Formula, Symmetry, Theory, Result, lab value
Si3N4, Cmc21, hybrid DFT (HSE06), calculated minimum vertical gap between the valence and conduction bands 2.39 eV, "Si3N4 (cubic spinel, Fd-3m): band gap 4.8 eV (powder, soft X-ray absorption and emission spectroscopy)"
Al2(BO3)F3, R32, hybrid DFT (HSE06), calculated minimum vertical gap between the valence and conduction bands 9.05 eV, -
ZnNiF5, C2, r2SCAN+U, calculated minimum vertical gap between the valence and conduction bands 0.66 eV, -
CuCrSe2, R3m, hybrid DFT (HSE06), calculated minimum vertical gap between the valence and conduction bands 1.69 eV, -
Cs2TiO3, Cmcm, HSEsol, calculated minimum vertical gap between the valence and conduction bands 5.18 eV; mass density 4.44 g/cc; decomposition energy (negative if stable) 10 meV atom⁻¹, -
SrGe(BO3)2, P21/c, DFT (r2SCAN), calculated minimum vertical gap between the valence and conduction bands 4.93 eV, -
FeTiO3, C2, r2SCAN+U, calculated minimum vertical gap between the valence and conduction bands 1.30 eV, -
Ba4MnCrO4(CO3)2, C2, r2SCAN+U+rVV10, calculated minimum vertical gap between the valence and conduction bands 2.19 eV, -